DFT results

r²SCAN predicts that Sn₂Ge₃Te₅ (No. 166) has a volume of 29 A^3/atom.

r²SCAN predicts that Hg₂ZnS₂Se (No. 107) (on the lattice of Cd2ZnS2Se) has an average nearest-neighbor distance ⟨d_NN⟩ of 2.555 Å and an average distance from the Hg site to its 6 nearest neighbors of 2.747 Å.

rVV10 predicts that CH7N7O4 (Pc) (at 3 GPa) has a computed E_g^dir of 1.792 eV.

In the lab, MnRhCoGe (LiMgPdSn-type (Y-type) cubic Heusler, F-43m) shows a saturation moment per atom of 1.225 μB (5 K, vibrating sample magnetometry up to 50 kOe). GGA-PBEsol gives MnRhCoGe (F-43m) (+1% uniaxial strain along [111]) a magnetization M of 1.3 μ_B/atom.